Simulation summary

Al2TeSe in R3m, #160 by PET-OMAD-S+D3(BJ) (machine-learned potential) → Voigt–Reuss–Hill shear modulus 18.65 GPa, Hill-averaged Young's modulus 47.37 GPa, C11 82.41 GPa, C12 23.82 GPa, C13 13.43 GPa, C33 52.78 GPa
2H-silver indium oxide in P63/mmc, #194, -1% isotropic strain within the (0001) plane by DFT-r2SCAN (remark: doubtful) → hole effective mass mh* harmonically averaged over directions 1.696 m₀
Pb2ZrTiO6 (lead zirconate titanate 50/50) in Fm-3m, #225 by DFT-r2SCAN → unit cell dimension a 8.093 Å, theoretical density 8.139 g/cc, average nearest-neighbour interatomic distance 2.154 Å
MgZnCd2O4 in Cmc21, #36 by DFT-r2SCAN → computed min. direct gap 1.012 eV
Ga4N3Sb in P3m1, #156 by DFT-PBEsol → formation enthalpy -0.34 eV per atom
Zn2SiO4 (zinc orthosilicate) in I-42d, #122, +1.5% biaxial strain parallel to (001), zero out-of-plane strain by mBJ (remark: doubtful) → hole effective mass mh* harmonically averaged over directions 3.550 m₀
K2Na2OCl2 in I4/mmm by SevenNet-l3i5 (machine-learned potential) → C44 6.29 GPa
Co2CuSn in F-43m, #216, under 1.5 GPa by optB86b-vdW → volume per atom 13.1 Å3/atom
zinc-blende cadmium monoxide, +0.75% isotropic strain within the (001) plane by PET-OMat-S (machine-learned potential) → lowest zone-center optical phonon frequency (negative if imaginary) 307.1 cm^-1
rock-salt neodymium monosulfide, -1.2% [001] uniaxial strain by DFT-PBE → volume per atom 23.9 Å3/atom; vs experimental value: unstrained NdS (Fm-3m): volume 22.92 Å³/atom (diffraction)
RuCoPtSi6 in Imm2 by DFT-PBE → d_max from Co to its first coordination shell 2.325 Å
Ga3As2N in Cc by PBE0@PBE → computed min. direct gap 1.510 eV
Ba2AuSbTe4 in Pmmm, #47 by DFT-r2SCAN → volume per atom 37.7 Å3/atom
cubic lead(II) zirconate in Pm-3m, #221, optimization started from an orthorhombic Pmmm cell by DFT-r2SCAN → volume per atom 14.4 Å3/atom; vs experimental value: PbZrO3 (Pbam): volume 14.25 Å³/atom (300 K, diffraction)
CdInGaO4 in Imma, #74 by SevenNet-0 (machine-learned potential) → volume per atom 13.2 Å3/atom
ScGa3Al2N6 in P3m1, #156 by HSE03 → computed bandgap 3.48 eV